Calculated properties

Formula & Symmetry & Case & Functional & Remark & Theoretical energy band gap [eV] & experimental value \\
\hline
Pb2MgSSe2 & Imm2 & -0.75% uniaxial strain along [100] & M11 & - & 5.18 & - \\
SnVHf & #139 & - & HSE03 & - & 0.00 & - \\
Sn2BaO3 & #15 & +0.75% [001]/[010] shear strain & AM05 & - & 1.13 & - \\
AlGaAu3Sb5 & #160 & - & AM05 & - & 0.00 & - \\
Nb5TaZr2O12 & #1 & - & DSH & - & 2.29 & - \\
SrBaSbCl & #160 & - & DFT-LDA & - & 0.91 & - \\
CdCaSrAsSb & #36 & under uniaxial strain of +1% in the [100] direction & r2SCAN meta-GGA & - & 0.98 & - \\
ytterbium oxychloride (YbOCl) & #166 & pressurized to 6 GPa & rVV10 & doubtful: two programs disagree under rVV10 & 0.00 & - \\
ZnHf4P & #97 & - & HSE06 hybrid DFT & - & 0.00 & - \\
LiNbO3-type magnesium titanate & #161 & - & GW (G0W0@HSE06) & - & 5.95 & MgTiO3 (R-3): band gap = 3.7 eV (298 K) \\
Sn2S3Te & #156 & lattice fixed to that of Zr2S3Te & r2SCAN+rVV10 & - & 0.00 & - \\
B20 RuGe & - & under uniaxial strain of +2% in the [111] direction & GW (G0W0@HSE06) & doubtful & 0.51 & unstrained RuGe (B20 cubic, P213): band gap = 0.15 eV (ceramic, electrical resistivity) \\
Mo2NbSi6 & #21 & under biaxial strain of -1% in the (001) plane & HSE06 hybrid DFT & - & 0.00 & - \\
InSrB2O6 & #148 & - & OFR2 & - & 0.00 & - \\
AlGaNAs & #31 & - & vdW-DF-C09 & - & 0.00 & - \\
InSi5 & P4/mmm & on the lattice of InAl5 & HSE06 hybrid DFT & - & 0.00 & - \\
zinc-blende ZnTe & - & under uniaxial strain of -2.4% in the [110] direction & HSE06 hybrid DFT & - & 2.16 & unstrained ZnTe (cubic, F-43m): band gap = 2.25 eV (300 K) \\
indium nitride (InN) & #187 & - & MS2 & - & 0.00 & InN (wurtzite, P63mc): band gap = 0.7 eV (298 K, approximate) \\
Hg3CdS3Te & #31 & - & HSEsol & - & 0.64 & - \\
WCr3V8 & #12 & - & GGA-PBEsol & - & 0.00 & - \\
Sc2Ca2O5 & #12 & - & HSE06 hybrid DFT & - & 5.09 & - \\
γ-silicon nitride & #227 & - & sX-LDA & - & 4.57 & band gap = 4.8 eV (cubic spinel, powder, soft X-ray absorption and emission spectroscopy) \\
ZnPtTi & #63 & - & r2SCAN+D3(BJ)+SOC & - & 0.00 & - \\
Na2AgBr3 & I4/mmm & - & HSE06 hybrid DFT & - & 3.00 & - \\